DFT results

Crystal & Space group & Method & Bulk modulus [GPa] & expt. \\
\hline
trigonal Co1 Ni1 Pd2 & P3m1 & EAM (force field) & 167 & - \\
tetragonal Nb1 P1 & I4$_1$md & PBEsol & 203 & bulk modulus 207 GPa (synchrotron XRD in a diamond anvil cell) \\
Y3Sc2InP6 & P3m1 & PET-OMAD-S (machine-learned potential) & 89 & - \\
monoclinic ordered GaSe$_{0.875}$S$_{0.125}$ & Pm & PET-OMAD-S+D3(BJ) (machine-learned potential) & 39 & - \\
cubic O6 Pb1 Sr2 Ti1 & Fm$\bar{3}$m & PBEsol & 153 & - \\
Zn4WO7 & F-43m & LDA & 172 & - \\
CuAu-ordered Ga2PAs & P-4m2 & LDA & 81 & - \\
hexagonal In1 P1 & P6$_3$/mmc & PBE & 71 & In1 P1 (F-43m): bulk modulus 71.1 GPa \\
monoclinic ordered Sc$_{0.5}$In$_{0.5}$N & C2/m & SevenNet-0 (machine-learned potential) & 172 & - \\
CaSrZr2O6 & Cmmm & rigid-ion Morse (force field) & 170 & - \\
cubic Ge1 N8 Pb1 Si4 & F$\bar{4}$3m & PET-MAD-S 1.6+D3(BJ) (machine-learned potential) & 252 & - \\
monoclinic C5 Hf1 Si4 & Cm & PET-MAD-S 1.6 (machine-learned potential) & 201 & - \\
cubic ordered Mg$_{0.25}$Zn$_{0.75}$Se & Pm$\bar{3}$m & PBE & 68 & - \\
B20 CoSi & - & PET-MAD-S 1.6 (machine-learned potential) & 212 & bulk modulus 207 GPa \\
rhombohedral Li1 Te2 Y1 & R3m & PBE & 18 & - \\
wurtzite AlAs & P6$_3$mc & PBE & 67 & AlAs (zincblende, F-43m): bulk modulus 77 GPa \\
orthorhombic Ge2 Pd2 Ru3 Si3 & Cmmm & PBEsol & 219 & - \\
tetragonal O8 Sb1 Si2 Ta1 & I$\bar{4}$m2 & MACE-MPA-0 (machine-learned potential) & 195 & - \\
tetragonal C1 Hf2 N1 & P4/mmm & PBE & 251 & - \\
monoclinic Ge1 Hf1 O8 Si2 & P2 & SevenNet-l3i5 (machine-learned potential) & 184 & - \\
Cd2Zn3Te5 & R3m & SevenNet-l3i5+D3(BJ) (machine-learned potential) & 44 & - \\
cubic ordered Ga$_{0.25}$Al$_{0.75}$N & P$\bar{4}$3m & PET-OMat-S (machine-learned potential) & 186 & - \\
trigonal Mg1 N2 Sn1 & P3m1 & PBEsol & 123 & - \\
monoclinic K1 La1 O6 Ti1 Zr1 & P2/m & MACE-MPA-0 (machine-learned potential) & 159 & - \\
trigonal ordered Si$_{0.5}$Ge$_{0.5}$ & P$\bar{3}$m1 & PBE & 74 & - \\
monoclinic Au1 Cu3 Sn4 & P2/m & MACE-MPA-0 (machine-learned potential) & 71 & - \\
Co & Fm-3m & PBE & 204 & bulk modulus 187 GPa (fcc) \\
rhombohedral Al2 C3 Zr5 & R$\bar{3}$m & SevenNet-l3i5 (machine-learned potential) & 129 & - \\
tetragonal As1 Li2 N1 Pb1 & P4/mmm & PBE & 60 & - \\
trigonal Be1 Cl2 & P$\bar{3}$m1 & r²SCAN+D3(BJ) & 36 & - \\
cubic Ba4 O1 Se3 & Pm$\bar{3}$m & PBEsol & 43 & - \\
tetragonal Cs1 F4 Ga1 & I$\bar{4}$m2 & SevenNet-l3i5 (machine-learned potential) & 13 & - \\